Simulation summary

Formula & Space group & Method & Volume [Å³ per atom] & expt. \\
\hline
vysotskite (palladium sulfide) & - & hybrid DFT (HSE06) & 17 & volume = 17.07 Å³/atom (diffraction) \\
Ni$_{7}$Ge$_{3}$ & #12 & DFT (r2SCAN) & 11 & - \\
BaLuAgSe$_{3}$ & #63 & DFT (r2SCAN) & 27 & - \\
WClF$_{3}$ & #71 & DFT (r2SCAN) & 17 & - \\
NaPtGa$_{2}$ & #164 & r2SCAN+rVV10 & 18 & - \\
SrBi$_{2}$O$_{4}$ & #166 & r2SCAN+U & 20 & - \\
Lu$_{3}$Au$_{3}$Sb$_{4}$ & #160 & DFT (r2SCAN) & 26 & - \\
Fe2As & P-62m & OFR2 & 12 & Fe2As (P4/nmm): volume = 13.10 Å³/atom (diffraction) \\
TbZr$_{2}$Ru$_{3}$ & #123 & DFT (r2SCAN) & 18 & - \\
GeS2 & I212121 & r2SCAN+rVV10 & 22 & GeS2 (I-42d): volume = 22.88 Å³/atom (diffraction) \\
Co$_{3}$Ge$_{2}$Sb & #191 & DFT (r2SCAN) & 14 & - \\
RbHf$_{5}$N$_{6}$ & #166 & DFT (r2SCAN) & 13 & - \\